First-principles data

* NbZrW in #74: DFT-HSE06 Debye temperature ΘD from the average sound velocity 296.2 K
* Y3Zr3Sb2As4 in P-1: DFT-PBEsol E_form -1.21 eV/atom
* SrMgIn2 in #225: DFT-HSE06 E_form -0.32 eV/atom
* ZnAl2O4 spinel, uniaxial strain ∥ [111]: -2.25%, transverse dimensions constant: DFT-HSE06 calculated band-gap energy 6.05 eV
* CaBi2ZrO6 in #146, P = 4.5 GPa: r²SCAN+D3(BJ) V/N 14.1 Å^3/atom
* Ta4CoSi in I422: DFT-r2SCAN intrinsic resistivity at 300 K 78.5 micro-ohm cm
* SrSnO3 in #148: PET-OMAD-S (machine-learned potential) lowest optical phonon frequency at Γ (imaginary shown as negative) 126.6 cm⁻¹, average κL at 300 K 7.009 W m⁻¹ K⁻¹, phonon thermal conductivity perpendicular to the c-axis at 300 K 7.560 W m⁻¹ K⁻¹, κph ∥ c at 300 K 5.906 W m⁻¹ K⁻¹, orientation-averaged phonon thermal conductivity at 300 K for isotopically pure material 7.063 W m⁻¹ K⁻¹; vs experiment: SrSnO3 (Pnma): thermal conductivity 4.5 W/(m K) (polycrystal, 295 K)
* LiCu2VSe4 in #111: BLYP me* 3.02 m0
* TaZrCrRu in #99, lattice fixed to that of TaNbCrRu: AM05+SOC density of states within about 0.2 eV of the Fermi energy 0.739 states/eV per atom, maximum spin magnetic moment on a single atom 0.438 μB, maximum on-site orbital magnetic moment (absolute value) 0.009 μB
* Sn2Si2Ge in #160, uniaxial strain ∥ [0001]: -2.4%, transverse dimensions constant: PET-OMat-S (machine-learned potential) (remark: without LO-TO splitting) maximum zone-center phonon frequency (no LO-TO splitting) 385 cm⁻¹
* Lu3InC6N12 in #146: PET-MAD-S 1.6 (machine-learned potential) Voigt–Reuss–Hill shear modulus 25.99 GPa, VRH-averaged elastic modulus E 69.86 GPa, maximum zone-centre phonon frequency ω_max of the modelled cell 2152 cm⁻¹, alloy formation enthalpy from the R-3c parent compounds Lu2C3N6 and In2C3N6 2.684 meV atom⁻¹, Poisson's ratio from the Hill-averaged bulk and shear moduli 0.344, polycrystalline longitudinal sound velocity 4.962 km/s
* CsGeTeS2 in #1: r²SCAN-L E_form -0.67 eV/atom